Calculated properties

Crystal  Symmetry  Case  Functional  Result  experiment
FePtSb4  P2/m  -  r2SCAN meta-GGA  maximum local moment m_max 1.58 μ_B; magnetization 0.00 T; spin polarization ratio at the Fermi energy (absolute value) 0.0 %; E(lowest non-FM order) − E(FM) -16 meV per magnetic atom  -
orthorhombic Li2PtO2  No. 71  -  HSE06 hybrid DFT  computed E_g (direct) 3.76 eV  -
triclinic In3S5  No. 2  -  r2SCAN meta-GGA  density 4.65 g/cm3; energy above the convex hull of competing phases 97 meV per atom; cohesion energy 3.37 eV atom⁻¹  -
H4P3O2Cl7  P1  -  r2SCAN+D4  formation enthalpy -0.8 eV atom⁻¹  -
tetragonal ZnGaBS4  No. 82  -  r2SCANh  formation enthalpy -0.7 eV atom⁻¹  -
NiMn2TiO6  R3  -  r2SCAN+U  magnetic moment per atom 0.6 Bohr magnetons per atom  -
orthorhombic TiCoSi  No. 62  -  r2SCAN meta-GGA  formation enthalpy -0.8 eV atom⁻¹  -
Be2MnI6  Ibam  transition: Néel  r2SCAN+U+rVV10 fit to orders, mean field  MFA antiferromagnetic transition temperature T_N by energy-mapping analysis 438 K  -
rhombohedral W6Co6Si  No. 166  -  r2SCAN meta-GGA  atomic volume 13 A^3/atom  -
La3Te2I5  P21/m  -  r2SCAN meta-GGA  magnetic moment per atom 0.0 Bohr magnetons per atom  -
Sr2Ta2O7  Cmcm  -  r2SCAN meta-GGA  atomic volume 14 A^3/atom  Sr2Ta2O7 (Cmc21): volume 13.84 Å³/atom (diffraction)
tetragonal NiPuO2(OH)4·2H2O  No. 79  -  r2SCAN+rVV10  formation enthalpy -1.4 eV atom⁻¹  -
Co5N  I4/m  -  r2SCAN meta-GGA  magnetic moment per atom 1.4 Bohr magnetons per atom  -
cubic K6HgCl8  No. 225  -  HSE06 hybrid DFT  computed E_g (direct) 4.16 eV  -
tetragonal EuMn2Si2  No. 139  -  r2SCAN meta-GGA  computed electronic band gap 0.0 eV  -
monoclinic B4O5S  No. 11  -  r2SCAN+rVV10  atomic volume 12 A^3/atom  -